| Formula | Space group | System | Method | Result | expt. |
|---|---|---|---|---|---|
| Ti3TlN (titanium thallium nitride) | Pm-3m | - | r²SCAN+rVV10 | energy of formation -0.91 eV/atom | - |
| Al2Zr3Te8Cl2 | P-3m1 | - | r²SCAN+D4 | density 4.92 g/cm³; energy above competing phases 15 meV/atom; states at Fermi level 0.07 per eV per atom | - |
| HfVNiRh5 | P4/mmm | - | PBEsol | net moment 0.00 μB/atom | - |
| K5V3F20 (potassium vanadium fluoride) | P-1 | - | r²SCAN+rVV10 | density 3.00 g/cm³; energy above competing phases 27 meV/atom; cohesive energy 4.40 eV/atom | - |
| LiCu3Be2 | P4/mmm | - | linear response in PBEsol | electron-phonon coupling λ 0.28 | - |
| sodium hexafluorohafnate | P-31m | gap: own, wavelength: 589, thickness: 500 | r²SCAN with independent particles and r²SCAN's gap, where absorption reaches 1 per μm | photon energy at which absorption reaches 1 per μm 8.48 eV | - |
| PrAgAs2 (praseodymium silver arsenide) | Pnma | - | PBEsol, Reuss's bound at 300 K | Reuss bulk modulus at 300 K by PBEsol 80 GPa | - |
| cubic antiperovskite rubidium auride oxide | - | - | r²SCAN+rVV10 | net moment 0.00 μB/atom | - |
| Li8BaAl intermetallic | R-3m | - | r²SCAN | volume 24.5 Å³/atom | - |
| Ba2NI | R-3m | - | r²SCAN+rVV10 | volume 31.3 Å³/atom | - |
| CaTiGeO5 | P21/c | no spin | r²SCAN | density 4.12 g/cm³; cohesive energy 5.97 eV/atom | - |
| AgNbMoO6 | P21 | - | PBE0 | theoretical least direct gap 4.60 eV; density 5.61 g/cm³ | - |
| LaZn2Al2 intermetallic | I4/mmm | - | PBEsol | volume 19.3 Å³/atom | volume 20.29 Å³/atom (diffraction) |
| LuPd2CdSb2 (lutetium palladium cadmium antimonide) | R3m | - | r²SCAN | net moment 0.00 μB/atom | - |
| InBr2 | Pnna | - | r²SCAN+rVV10 | volume 34.5 Å³/atom | - |
| In2Te2Se | Cc | - | r²SCAN | energy of formation -0.53 eV/atom | - |
| Ba5Tl5Pb intermetallic | P-6m2 | - | r²SCAN | volume 37.8 Å³/atom | - |
| K2In3 intermetallic | I4/mmm | - | HSE06 | theoretical least direct gap 0.74 eV | - |
| stannite Cu2ZnSiTe4 | I-42m | - | r²SCAN+rVV10 | theoretical band gap 0.50 eV | band gap 1.47 eV (stannite, 300 K, direct) |
| NH4Na2I3 | Imm2 | - | r²SCAN+rVV10 | energy above competing phases 34 meV/atom | - |
| NaVN2 (sodium vanadium nitride) | I-42d | - | r²SCAN | density 3.15 g/cm³; cohesive energy 4.74 eV/atom | - |
| CsBeI3 (cesium beryllium iodide) | Immm | - | DD-RSH-CAM with spin-orbit coupling | theoretical excess of the least direct gap over the band gap by DD-RSH-CAM 0.00 eV | - |
| NaYMgSb2 (sodium yttrium magnesium antimonide) | P3m1 | - | r²SCAN+rVV10 | net moment 0.00 μB/atom | - |
| Ba4O3(O2) | Pm | - | r²SCAN | electronic permittivity 3.79; lowest optical vibration at Γ 50 cm⁻¹; highest vibration at Γ, with the longitudinal shift 927 cm⁻¹; mean frequency of the polar vibrations 143 cm⁻¹ | - |
| CaPdP | P63/mmc | - | r²SCAN, from the optical spectrum | plasma energy of the free electrons 5.20 eV | - |
| InHf2N3 (indium hafnium nitride) | R-3m | - | r²SCAN+rVV10 | energy of formation -1.49 eV/atom | - |
| MoSi2P4 | P63/mmc | - | r²SCAN+rVV10 | energy of formation -0.35 eV/atom | - |
| Zr10ReSb5 (zirconium rhenium antimonide) | I422 | - | r²SCAN | net moment 0.00 μB/atom | - |
| AuIr2S4 | P2/m | - | r²SCAN, for the best-conducting or the mean polarisation | energy of the lowest plasmon for the best-conducting or the mean polarisation 1.14 eV | - |
| NbSbS2 | P-6m2 | - | vdW-DF-cx | volume 20.5 Å³/atom | - |
| Zr2Nb3Al intermetallic | R-3m | - | r²SCAN | largest atomic moment 0.31 μB; magnetisation 0.10 T; size of the spin polarisation at Fermi level 2 %; lead of parallel spins over the best other order 5.4 meV per magnetic atom | - |
| K2LiGaBi2 | Ibam | - | r²SCAN+rVV10 | share of the positive part of the expansion at 300 K that modes with a negative Grüneisen parameter cancel, by r2SCAN 0.0 %; adiabatic warming under pressure at 300 K by r2SCAN with dispersion forces 18.2 K/GPa | - |